DFT results

With AM05, we obtain for SrYRu2Ge2 [P4mm] a theoretical band gap Eg of 0.0 eV.
Calculations on Mo2CoP [Amm2] (on the lattice of Ta2CoP) with GGA-PBEsol (remark: doubtful) yield a room-temperature resistivity of 126 micro-ohm cm.
With r²SCAN, we obtain for CaPt3Si [I4mm] a density of states within about 0.2 eV of the Fermi energy of 0.232 states/eV per atom, a Drude plasma energy ħω_p averaged over directions of 3.228 eV, an ab-plane unscreened plasma frequency of 3.176 eV, a Drude plasma frequency for light polarized along c of 3.328 eV, a product of resistivity and electron mean free path, averaged over directions of 30.95 10⁻¹⁶ Ω m² and a basal-plane resistivity scaling figure of merit (ρ0λ) of 29.81 10⁻¹⁶ Ω m².
Calculations on Sr6AsN [C2/m] (-3% uniaxial strain along [100]) with HSE06 yield a mean atomic volume of 40 Å3/atom.
With BLYP+SOC, we obtain for Fe2PtPd [P4/mmm] (+0.8% biaxial strain in the (001) plane) a net spin moment of 1.6 μ_B/atom.
With TPSS, we obtain for Si₄C₃Ge [I4̄2m] (remark: doubtful: it includes the strain energy of another functional's geometry) a formation energy per atom of 0.1 eV per atom.
With GGA-PBEsol, we obtain for V4C3 [C2/m] (remark: without LO-TO splitting) a highest Γ-point phonon frequency of 734 cm-1.
Calculations on Pd6Ge2S [P-62m] with WC (remark: doubtful: it includes the strain energy of another functional's geometry) yield a formation energy per atom of -0.4 eV per atom.
With HSE06, we obtain for MgCdO₂ [I4̄2d] (external pressure of 12 GPa) a mean atomic volume of 12 Å3/atom.
Calculations on MgCdGe₂As₄ [I4̄] with PET-OMat-S (machine-learned potential) yield an elastic stiffness constant C44 of 33.58 GPa, a VRH Poisson's ratio of 0.280, a longitudinal acoustic velocity (polycrystalline average) of 4.263 km s⁻¹, an aggregate shear-wave velocity VS of 2.356 km s⁻¹ and an elastic Debye temperature θD of 264.0 K.
Calculations on Li₃Hf₂ZrSe₆ [P3̄1m] with PET-OMAD-S (machine-learned potential) yield a formation energy per atom of -1.4 eV per atom.
With LDA, we obtain for Ga₂AlB₂P₅ [Cm] a formation energy per atom of -0.3 eV per atom.
Calculations on Au3SbSeTe3 [R3m] with LDA yield a formation energy per atom of 0.0 eV per atom.
With r²SCAN, we obtain for MgLaScIn [F-43m] a mean atomic volume of 27 Å3/atom.
Calculations on Ca₂HgZnTe₄ [R3m] with evGW0@r2SCAN yield a theoretical band gap Eg of 1.5 eV.
Calculations on SnSe₂O₆ [P2₁/c] (+2.4% (100) biaxial strain, out-of-plane dimension fixed) with HSE06 (remark: without LO-TO splitting) yield a highest Γ-point phonon frequency of 908 cm-1.
Calculations on WTa₂Mo₃ [Cmm2] with SevenNet-l3i5 (machine-learned potential) yield a minimum optical phonon frequency ω_min at the Γ point (imaginary modes negative) of 39.13 cm-1.
With PET-OMat-S (machine-learned potential), we obtain for Ag₂CuGeS₄ [I4̄] a B0 of 62 GPa.
Calculations on NaFeS₃ [R3̄] (-2% isotropic strain within the (0001) plane) with r²SCAN yield a mean atomic volume of 19 Å3/atom.
With GGA-PBEsol, we obtain for Ba2CaBi2 [P-3m1] a crystal density of 5.884 g/cm^3, a mean nearest-neighbour (NN) spacing of 3.432 Å, a length of lattice vector a of 5.711 Å, a c of 7.321 Å, an average distance from Ba to its 11 nearest neighbors of 3.869 Å and an average distance from Ca to its 11 nearest neighbors of 3.765 Å.
In experiments on CdZnSe2 (alloy, F-43m), the band gap is 2.1 eV (experimental value quoted from Adachi's 2009 compilation). With vdW-DF2, we obtain for CdZnSe₂ [R3m] a theoretical lowest direct bandgap of 0.276 eV.
Calculations on TlGaCl₆ [R3̄] with r2SCAN+D3(BJ)-ATM yield an electron effective mass of 0.47 m_e.
Calculations on KAuS₃ [C2/c] with PET-OMat-S (machine-learned potential) yield a mean atomic volume of 29 Å3/atom.
Calculations on SiTe₂ (silicon ditelluride) [Fd3̄m] with SCAN yield a mean atomic volume of 27 Å3/atom.
Calculations on PbHgS₂ [Amm2] with r2SCAN+rVV10 yield a formation energy per atom of -0.3 eV per atom.
With GGA-PBEsol, we obtain for Fe2Co3Ge [P-3m1] (-3% uniaxial strain along [0001]) a mean atomic volume of 11 Å3/atom.
Calculations on HfSnO4 [Cmmm] with r²SCAN yield a formation energy per atom of -2.8 eV per atom.
Calculations on Hf₃Zn₂In [P4/mmm] with r²SCAN yield a formation energy per atom of -0.2 eV per atom.
Calculations on AuInAg₂ [P4mm] (lattice parameters set to AuInSn₂ values) with r2SCAN+D3(BJ)-ATM (remark: doubtful) yield an average band velocity magnitude at EF of 8.558 10⁵ m/s.
With r²SCAN, we obtain for TaNb₂Mo₅ [I4/mmm] a minimum optical phonon frequency ω_min at the Γ point (imaginary modes negative) of 127.6 cm-1.
Calculations on CaBiN [Pmmn] with PET-OMAD-S (machine-learned potential) (remark: without LO-TO splitting) yield a highest Γ-point phonon frequency of 530 cm-1.
Calculations on TaVIr6Al4 [I4/mmm] with SevenNet-0 (machine-learned potential) yield a minimum optical phonon frequency ω_min at the Γ point (imaginary modes negative) of 40.32 cm-1.